Computed values

HSEsol predicts that zinc-blende AlSb has a unit-cell parameter a of 6.131 Å. As measured, it has a = 6.13 Å (zincblende, 293 K).
BEEF-vdW predicts that NdB6 (space group Pm-3m, no. 221) has a unit-cell parameter a of 4.134 Å. In the lab, it shows a = 4.128 Å (cubic).
r2SCAN gives KAsSe2 (space group Cc, no. 9) a unit-cell parameter a of 7.845 Å, a lattice constant b of 10.757 Å, a lattice constant c of 12.768 Å and an interaxial angle β of 108.11 °.
r2SCAN+D3 predicts that scheelite-type SrWO4 has a unit-cell parameter a of 5.411 Å and a lattice constant c of 11.864 Å. In experiments on it, a = 5.419, c = 11.955 Å (scheelite, 303 K, X-ray powder diffraction).
vdW-DF2 predicts that hcp Dy (space group P63/mmc, no. 194) has a unit-cell parameter a of 3.661 Å and a lattice constant c of 5.714 Å. As measured, Dy (P63/mmc) has a = 3.58, c = 5.62 Å (hcp).
SCAN gives InSb2S4Cl (space group C2/m, no. 12) a unit-cell parameter a of 20.121 Å, a lattice constant b of 3.862 Å, a lattice constant c of 11.632 Å and an interaxial angle β of 118.70 °. As measured, InSb2S4Cl (C2/m) has a = 19.877, b = 3.852, c = 11.484 Å (293 K, X-ray diffraction, on the paper's own axes).
BLYP gives Sm2Ti2O5S2 (space group I4/mmm, no. 139) a unit-cell parameter a of 3.866 Å and a lattice constant c of 23.753 Å. When Sm2Ti2O5S2 (I4/mmm) is measured, a = 3.819, c = 22.964 Å (diffraction).
vdW-DF-cx predicts that SbO2 (space group Pna21, no. 33) has a unit-cell parameter a of 5.471 Å, a lattice constant b of 4.842 Å and a lattice constant c of 11.821 Å. Experiment gives SbO2 (Pna21) a = 5.444, b = 4.809, c = 11.769 Å (cervantite (orthorhombic), 300 K, powder XRD full-profile refinement, on the paper's own axes).
PBE+D3 predicts that Cs2In2(Te4O10)(TeO3)2 (space group P-1, no. 2) has a unit-cell parameter a of 5.849 Å, a lattice constant b of 7.809 Å, a lattice constant c of 11.297 Å, an α of 79.29 °, an interaxial angle β of 89.52 ° and an interaxial angle gamma of 69.39 °.
SCAN predicts that wurtzite MgTe has a unit-cell parameter a of 4.575 Å and a lattice constant c of 7.424 Å. Measurements on it find a = 4.54, c = 7.39 Å (wurtzite, 298 K).
r2SCAN predicts that Fe2SiO4 (space group Pnma) has a unit-cell parameter a of 10.406 Å, a lattice constant b of 6.055 Å and a lattice constant c of 4.821 Å. As measured, it has a = 10.488, b = 6.098, c = 4.822 Å (neutron powder diffraction, on the paper's own axes).
HSE06+D3 predicts that rock-salt HfN (space group Fm-3m) has a unit-cell parameter a of 4.480 Å. In experiments on HfN (Fm-3m), a = 4.518 Å (diffraction).
r2SCAN+D3 gives Ti3O5(OH)2 (space group C2/m, no. 12) a unit-cell parameter a of 15.774 Å, a lattice constant b of 3.723 Å, a lattice constant c of 9.413 Å and an interaxial angle β of 98.31 °.
revTPSS gives L21 Cu2MnAl a unit-cell parameter a of 5.854 Å. Experiment gives it a = 5.953 Å (synchrotron powder X-ray diffraction).
AM05 predicts that scheelite-type PbWO4 (space group I41/a, no. 88) has a unit-cell parameter a of 5.482 Å and a lattice constant c of 12.049 Å. When PbWO4 (I41/a) is measured, a = 5.462, c = 12.048 Å (PbWO4-I, scheelite type).
PBE predicts that Li2WO4 (space group R-3) has a unit-cell parameter a of 14.554 Å and a lattice constant c of 9.698 Å. Measurements on Li2WO4 (R-3) find a = 14.361, c = 9.602 Å (phenakite type, single crystal, X-ray diffraction).
HSE06+D3 gives CsSmCdSe3 (space group Cmcm) a unit-cell parameter a of 4.251 Å, a lattice constant b of 15.502 Å and a lattice constant c of 11.097 Å. In experiments on CsSmCdSe3 (Cmcm), a = 4.3, b = 15.779, c = 11.201 Å (153 K, diffraction, on the paper's own axes).
B3LYP gives MnPt (space group P4/mmm) a unit-cell parameter a of 2.921 Å and a lattice constant c of 3.684 Å. Measurements on MnPt (P4/mmm) find a = 2.726, c = 3.712 Å (diffraction).
revPBE predicts that zinc-blende GaSb has a unit-cell parameter a of 6.264 Å. Measurements on GaSb (F-43m) find a = 6.096 Å (300 K).
HSEsol predicts that Rh2TiSn (space group I4/mmm, no. 139) has a unit-cell parameter a of 4.071 Å and a lattice constant c of 7.224 Å.
r2SCAN predicts that A15 Cr3Si has a unit-cell parameter a of 4.507 Å. Measurements on it find a = 4.555 Å (A15).
revTPSS gives CdCl2 (space group R-3m, no. 166) (remark: it relaxed far from the starting structure) a unit-cell parameter a of 3.866 Å and a lattice constant c of 22.094 Å. Measurements on CdCl2 (R-3m) find a = 3.854 Å (CdCl2 type).
r2SCAN0 gives AuSe (space group C2/m, no. 12) a unit-cell parameter a of 9.046 Å, a lattice constant b of 3.658 Å, a lattice constant c of 6.329 Å and an interaxial angle β of 103.48 °. When it is measured, a = 8.355, b = 3.663, c = 6.262 Å (X-ray diffraction, on the paper's own axes).
revPBE predicts that Y-211 (BaY2CuO5) has a unit-cell parameter a of 12.311 Å, a lattice constant b of 5.733 Å and a lattice constant c of 7.319 Å. Experiment gives it a = 12.181, b = 5.658, c = 7.132 Å (diffraction, on the paper's own axes).